| Compound | Space group | Case | Theory | Remark | Result | measured |
|---|---|---|---|---|---|---|
| trigonal CuNi$_{2}$InSb (copper nickel indium antimonide) | P3m1, #156 | - | GGA-PBEsol | - | formation energy per atom -0.14 eV per atom | - |
| lapieite (CuNiSbS$_{3}$) | - | (001) biaxial strain, ε = +0.5% | HSE | - | calculated energy band gap 1.44 eV | - |
| hexagonal ordered Sn$_{2}$CTe$_{0.5}$Se$_{0.5}$ | P-6m2, #187 | 9 GPa | PBEsol+D3(BJ) | doubtful: it relaxed to a cell whose proportions differ from the given one's by over 8% | atomic volume 17.5 Å3/atom | - |
| rhombohedral ordered Hf$_{0.8}$Ti$_{0.2}$C | R-3m, #166 | - | HSE | - | formation energy per atom -1.02 eV per atom | - |
| NaLi₂LuP₂ | P-3m1 | - | HSE | - | effective mass of electrons 0.44 m_0 | - |
| SiGe4C3 | I-42m | +1.5% biaxial strain in the (100) plane | GGA-PBEsol | doubtful: the gap is so narrow that the bands may be inverted | effective mass of electrons 0.15 m_0 | - |
| monoclinic Li$_{2}$ScMnSe$_{4}$ (lithium scandium manganese selenide) | P2/m, #10 | - | GGA-PBEsol | - | atomic volume 19.0 Å3/atom | - |
| tetragonal Ag$_{8}$Zr intermetallic | I4/mmm, #139 | - | GGA-PBEsol | - | DOS near E$_{F}$ (about ±0.2 eV) 0.643 states/eV per atom | - |
| cubic Ca$_{3}$CoO (calcium cobalt oxide) | Pm-3m, #221 | - | GGA-PBEsol | - | lowest zone-center optical phonon frequency (negative if imaginary) 102.2 1/cm | - |
| NiAs-type MoN | P63/mmc | - | optB88-vdW | - | DOS near E$_{F}$ (about ±0.2 eV) 0.490 states/eV per atom; Fermi-surface average of v$_{F}$ 6.686 10⁵ m/s | - |
| CsZnP | P-6m2 | - | RPA@r2SCAN | - | formation energy per atom -0.54 eV per atom | - |
| HgZnS2 | P63mc | - | Stillinger-Weber (force field) | - | Voigt–Reuss–Hill shear modulus 28.25 GPa; Hill-averaged Young's modulus 76.45 GPa; C$_{11}$ 130.2 GPa; C$_{12}$ 67.43 GPa; C$_{13}$ 63.92 GPa; C$_{33}$ 130.1 GPa | - |
| Mg2AgO6Br | R3 | - | HSE | - | calculated energy band gap 0.00 eV | - |
| Zr2NbRh2 | Immm | on the lattice of Zr2NbCo2 | r²SCAN | - | Debye temperature Θ$_{D}$ from the average sound velocity 303.6 K | - |
| monoclinic C$_{4}$H$_{12}$CuN$_{2}$O$_{4}$ | P2$_{1}$/c, #14 | 0.5 GPa | optB86b-vdW+U | doubtful | effective mass of electrons 5.35 m_0 | - |
| rhombohedral Zr$_{2}$Ti$_{2}$CN$_{3}$ | R3m, #160 | uniaxially strained by +1.2% along [0001] | GGA-PBEsol | - | DOS near E$_{F}$ (about ±0.2 eV) 0.339 states/eV per atom; energy difference ΔE with respect to the unstrained lattice 1.775 meV per atom; uniaxial stress σ (positive in tension) 4.575 GPa | - |
| tetragonal Rb$_{3}$NbO$_{4}$ (rubidium niobium oxide) | I-42m, #121 | (100) biaxial strain, ε = +1.5% | HSE | - | lattice parameter c 11.29 Å; calculated density 3.445 g/cm^3; average nearest-neighbor distance ⟨d$_{NN}$⟩ 2.215 Å; d$_{min}$(Rb–first shell) 2.787 Å; largest Rb–ligand distance in the first coordination shell 2.896 Å; relative change in the (100) interplanar spacing -1.771 % | - |
| Cu2HgGeSe2Te2 | P1 | - | GGA-PBEsol | - | atomic volume 25.4 Å3/atom | - |
| Cu2SnS2Te | Imm2 | - | PBEsol+D3(BJ)-ATM | - | atomic volume 21.3 Å3/atom | - |
| orthorhombic ordered In$_{0.75}$Ga$_{0.25}$P | Amm2, #38 | (001) biaxial strain, ε = +0.75% | GLLB-SC | - | effective mass of electrons 0.09 m_0 | - |
| orthorhombic Cu$_{3}$SbSe$_{4}$ | Fmm2, #42 | - | SCAN+rVV10 | - | calculated energy band gap 0.00 eV | Cu3SbSe4 (I-42m): band gap 0.31 eV |
| monoclinic Ag$_{5}$S$_{2}$Cl | C2/m, #12 | - | r²SCAN | - | directionally averaged hole effective mass (harmonic mean) 0.858 m_0 | - |
| C15 TaCo$_{2}$ | Fd-3m, #227 | - | mBEEF | - | net magnetic moment μ 0.95 μ_B/atom | - |
| monoclinic ordered PdTe$_{0.5}$Se$_{1.5}$ | Pc, #7 | (010) biaxial strain, ε = +1.5% | vdW-DF2 | - | DOS near E$_{F}$ (about ±0.4 eV) 0.570 states/eV per atom | - |
| tetragonal ordered BaSn$_{0.5}$Ge$_{0.5}$O$_{3}$ | P4/mmm, #123 | (001) biaxial strain, ε = +2.4% | GGA-PBEsol | - | a-axis length 4.135 Å; lattice parameter c 7.894 Å; calculated density 6.916 g/cm^3; average nearest-neighbor distance ⟨d$_{NN}$⟩ 2.152 Å; d$_{min}$(Ba–first shell) 2.798 Å; largest Ba–ligand distance in the first coordination shell 2.924 Å | - |
| B2 PbS | - | 6 GPa | GGA-PBEsol | - | Fermi-surface average of v$_{F}$ 5.901 10⁵ m/s | - |
| tetragonal CdSnZn$_{2}$Te$_{4}$ (cadmium tin zinc telluride) | I-4, #82 | (001) biaxial strain, ε = -0.75% | GGA-PBEsol | - | energy difference ΔE with respect to the unstrained lattice 0.469 meV per atom; average of the two in-plane principal stresses (tension taken as positive) -0.249 GPa | - |
| orthorhombic Ag$_{2}$HgGeTe$_{4}$ | Pmn2$_{1}$, #31 | - | GGA-PBEsol | - | atomic volume 31.2 Å3/atom | - |
| β-GaN | - | uniaxially strained by -2.4% along [110] | GGA-PBEsol | without LO-TO splitting | top zone-centre optical mode 553 1/cm | unstrained GaN (F-43m): highest zone-centre phonon 552 cm⁻¹ |
| orthorhombic MoRh$_{2}$Co intermetallic | Cmcm, #63 | - | PBEsol+DMFT | - | calculated energy band gap 0.00 eV | - |
| hexagonal Nb$_{2}$Cu intermetallic | P6$_{3}$/mmc, #194 | 5 GPa | r²SCAN | - | a-axis length 4.464 Å; lattice parameter c 5.401 Å; calculated density 8.883 g/cm^3; average nearest-neighbor distance ⟨d$_{NN}$⟩ 2.619 Å; d$_{min}$(Cu–first shell) 2.578 Å; largest Cu–ligand distance in the first coordination shell 2.910 Å | - |
| KNiO6I | P312 | - | GGA-PBEsol | doubtful: two programs disagree under PBEsol | R at 589 nm 23.82 %; 589 nm extinction coefficient 0.894; index of refraction at 193 nm 1.258 | - |